{"compound": "MgAg₂SiSe₃S", "space_group": "Cm", "method": "r2SCAN meta-GGA", "modulus of rigidity (G) [GPa]": 16, "modulus of elasticity in tension [GPa]": 43}
{"compound": "MgY₂N", "space_group": "Cmcm", "method": "r2SCAN meta-GGA", "density [g/cm3]": 4.21, "formation energy with respect to competing phases [meV per atom]": 78, "E_coh [eV per atom]": 4.65, "density of states at the Fermi energy [per eV per atom]": 0.59}
{"compound": "InScS₃", "space_group": "Cmc2₁", "method": "r2SCAN+rVV10", "largest eigenvalue of κ_lat (r2SCAN, phonon BTE, T = 300 K) [W m⁻¹ K⁻¹]": 8.28}
{"compound": "Ca3(BO3)2", "space_group": "R-3c", "method": "r2SCAN0", "high-frequency dielectric constant ε∞": 2.81, "frequency of the lowest Γ-point optical mode [1/cm]": 80, "highest zone-centre vibrational frequency including the LO shift [1/cm]": 1417}
{"compound": "La3Sb5O12", "space_group": "I-43m", "system": "temperature: 300, grain: 20", "method": "Boltzmann equation in r2SCAN", "directionally averaged lattice thermal conductivity κL at 300 K from the r2SCAN phonon BTE [W m⁻¹ K⁻¹]": 1.69, "lattice contribution to the thermal conductivity along the least conducting axis at 300 K, calculated by solving the BTE with the r²SCAN functional [W m⁻¹ K⁻¹]": 1.69, "highest-to-lowest directional ratio of lattice thermal conductivity κl at 300 K obtained by solving the BTE with r2SCAN force constants": 1.00, "average phonon linewidth-to-frequency ratio at 300 K from the Boltzmann transport equation with r2SCAN [%]": 5.09, "off-diagonal share of the lattice thermal conductivity at 300 K from r2SCAN Boltzmann transport [%]": 29.57, "direction-averaged κL (r2SCAN, 300 K, 20 nm grains) [W m⁻¹ K⁻¹]": 0.892}
{"compound": "Cr₂SiO₄", "space_group": "Fddd", "method": "r2SCAN+rVV10", "atomic volume [Å³/atom]": 10.7, "experimental value": "volume 10.89 Å³/atom (diffraction)"}
{"compound": "SnNiSr", "space_group": "Pnma", "method": "r2SCAN meta-GGA", "current spin polarization (I_maj − I_min)/(I_maj + I_min) [%]": 0.00, "lowest Drude plasma frequency in any crystal direction [eV]": 2.92, "largest principal plasma frequency [eV]": 3.49, "resistivity–mean free path product [10⁻¹⁶ Ω m²]": 20.9, "ρ0λ along the optimal transport axis [10⁻¹⁶ Ω m²]": 18.2, "ρλ along the worst axis [10⁻¹⁶ Ω m²]": 23.2}
{"compound": "CdHf", "space_group": "P4/nmm", "method": "r2SCAN+rVV10", "ħω_p,a [eV]": 4.86, "plasma frequency along the b axis [eV]": 4.86, "ωp (E ∥ c) [eV]": 4.14, "largest principal plasma frequency [eV]": 4.86}
{"compound": "Ni₂TeO₃Cl₂", "space_group": "P2₁/m", "method": "r2SCAN+U", "atomic volume [Å³/atom]": 16.5}
{"compound": "AgLaO₂", "space_group": "R3̄m", "method": "r2SCAN meta-GGA", "density [g/cm3]": 5.95, "formation energy with respect to competing phases [meV per atom]": 23, "E_coh [eV per atom]": 5.49}
{"compound": "triple perovskite Ta₂CoBa₃O₉", "method": "r2SCAN+U", "modulus of rigidity (G) [GPa]": 80, "modulus of elasticity in tension [GPa]": 203}
{"compound": "Rb4RuO5", "space_group": "C2", "system": "(110) surface", "method": "r2SCAN meta-GGA", "remark": "may be polar", "E_surf [J m-2]": 0.38}
{"compound": "Cu₂AgAsTe₄", "space_group": "I4̄2m", "method": "r2SCAN+rVV10", "net magnetization [Bohr magnetons per atom]": 0.00}
{"compound": "Sc6OsSb2", "space_group": "P-62m", "method": "r2SCAN meta-GGA", "enthalpy of formation [eV per atom]": -0.76}
{"compound": "In₃RbO₅", "space_group": "Pnma", "method": "HSE06 hybrid DFT", "calculated direct band gap [eV]": 3.01, "calculated Eg^SOC [eV]": 3.01}
{"compound": "CdNa₂S₂", "space_group": "P3m1", "method": "r2SCAN+rVV10", "density [g/cm3]": 3.39, "formation energy with respect to competing phases [meV per atom]": 38, "E_coh [eV per atom]": 3.02}
{"compound": "ZrPbO₄", "space_group": "Pnc2", "method": "r2SCAN meta-GGA", "density [g/cm3]": 7.70, "E_coh [eV per atom]": 5.62}
{"compound": "gray As", "space_group": "R3̄m", "method": "rev-vdW-DF2", "atomic volume [Å³/atom]": 22.2, "experimental value": "volume 21.30 Å³/atom (4 K, diffraction)"}
{"compound": "tetragonal ZrOS", "space_group": "P4/nmm", "system": "temperature: 300", "method": "r2SCAN+rVV10", "largest eigenvalue of κ_lat (r2SCAN, phonon BTE, T = 300 K) [W m⁻¹ K⁻¹]": 20.91, "direction-averaged phonon thermal conductivity of the isotopically pure crystal at 300 K from the Boltzmann transport equation with r2SCAN [W m⁻¹ K⁻¹]": 18.39, "4ph scattering rate Γ_4ph normalised by the total rate for heat-carrying modes at 300 K (BTE with r2SCAN force constants) [%]": 3.3, "κ-weighted median phonon MFP (r2SCAN, BTE, 300 K) [nm]": 20.4, "aa component of the lattice thermal conductivity tensor at 300 K (BTE with r2SCAN force constants) [W m⁻¹ K⁻¹]": 20.91, "κL along b at 300 K (r2SCAN, phonon BTE) [W m⁻¹ K⁻¹]": 20.91}
{"compound": "3R-NiAgO₂", "space_group": "R3̄m", "method": "r2SCAN meta-GGA", "remark": "the magnetic order is undecided", "net magnetization [Bohr magnetons per atom]": 0.25}
{"compound": "LiLaC₂N₄", "space_group": "P2₁/m", "method": "r2SCAN meta-GGA", "maximum phonon frequency ω_max at the Gamma point (no NAC) [1/cm]": 2153, "position of the strongest Raman peak between 700 and 1400 cm⁻¹ [1/cm]": 1326, "Raman scattering efficiency of the strongest peak in the 700–1400 cm⁻¹ range [10⁻⁹ per cm and steradian]": 138.7, "area of the most intense Raman band in the 700–1400 cm⁻¹ range as a percentage of the full-spectrum area [%]": 8, "combined scattering efficiency of all Raman peaks from 700 to 1400 cm⁻¹ (longitudinal optical phonons omitted) [10⁻⁹ per cm and steradian]": 171.8}
{"compound": "MgB₂C₂(0 1 0) slab", "space_group": "Pnnm", "method": "r2SCAN meta-GGA", "ionization energy [eV]": 2.51}
{"compound": "AlAgGeSe₄", "space_group": "I4̄", "method": "phonons at Γ and the response to a field (r2SCAN)", "low-frequency dielectric constant used as input to AMSET": 9.4, "effective polar-mode energy Epo [meV]": 27}
{"compound": "Be₂CdTe₃", "space_group": "Cc", "system": "temperature: 300", "method": "DFT (PBEsol)", "largest principal value of the PBEsol BTE lattice thermal conductivity tensor at 300 K [W m⁻¹ K⁻¹]": 8.74, "PBEsol-BTE mean phonon thermal conductivity at 300 K neglecting phonon-isotope scattering [W m⁻¹ K⁻¹]": 8.33, "PBEsol-BTE ratio of four-phonon to total scattering for heat-transporting modes at T = 300 K [%]": 9.5, "PBEsol BTE phonon MFP at 50% thermal conductivity accumulation at 300 K [nm]": 262.4, "PBEsol lattice thermal conductivity κa at T = 300 K from the Peierls–Boltzmann equation [W m⁻¹ K⁻¹]": 8.43, "lattice thermal conductivity along the b axis at 300 K from the Boltzmann transport equation with PBEsol [W m⁻¹ K⁻¹]": 7.50}
{"compound": "SnLi₄Se₄", "space_group": "Pmn2₁", "system": "nonmagnetic calculation", "method": "r2SCANh", "calculated band-gap energy [eV]": 2.82}
{"compound": "GaVO4", "space_group": "Cmcm", "system": "wavelength: 168", "method": "HSE06 hybrid DFT", "n(168 nm, HSE06)": 2.45, "optical birefringence at a wavelength of 168 nm based on the HSE06 electronic structure": 0.387}
{"compound": "Au6Zn8Sn", "space_group": "R-3", "method": "r2SCAN meta-GGA", "density [g/cm3]": 11.30, "formation energy with respect to competing phases [meV per atom]": 28, "E_coh [eV per atom]": 2.55, "density of states at the Fermi energy [per eV per atom]": 0.24}
{"compound": "In₂ScCl₅", "space_group": "Pnma", "method": "r2SCAN+rVV10", "calculated band-gap energy [eV]": 2.96}
{"compound": "Nb₆SiC₃", "space_group": "P2₁/m", "method": "r2SCAN meta-GGA", "net magnetization [Bohr magnetons per atom]": 0.00}
{"compound": "GaZn₂AgSe₄", "space_group": "I4̄2m", "method": "r2SCAN+rVV10", "enthalpy of formation [eV per atom]": -0.66}
{"compound": "YMoN3", "space_group": "C2/c", "method": "Boltzmann equation in r2SCAN", "off-diagonal share of the lattice thermal conductivity at 300 K from r2SCAN Boltzmann transport [%]": 6.30, "r2SCAN anisotropy ratio (max/min) of the lattice thermal conductivity κL at 300 K": 2.05, "lattice thermal conductivity along the least conductive direction at 300 K (r2SCAN) [W m⁻¹ K⁻¹]": 4.20, "mode-averaged phonon linewidth normalized by frequency at 300 K with the r2SCAN meta-GGA [%]": 1.9, "directionally averaged lattice thermal conductivity κL at 300 K from the r2SCAN phonon BTE [W m⁻¹ K⁻¹]": 6.00}
{"compound": "GaZnAgTe₃", "space_group": "C222₁", "system": "temperature: 300", "method": "Boltzmann equation in the hybrid HSE06", "κl,avg (HSE06, T = 300 K) [W m⁻¹ K⁻¹]": 3.09, "lowest directional lattice thermal conductivity at 300 K from the Boltzmann transport equation with HSE06 [W m⁻¹ K⁻¹]": 2.75, "ratio of maximum to minimum directional lattice thermal conductivity at 300 K from the Boltzmann transport equation with HSE06": 1.21, "avg. phonon linewidth/frequency (300 K, BTE, HSE06) [%]": 1.79, "off-diagonal fraction κOD/κL at 300 K from phonon Boltzmann transport at the HSE06 level [%]": 3.63}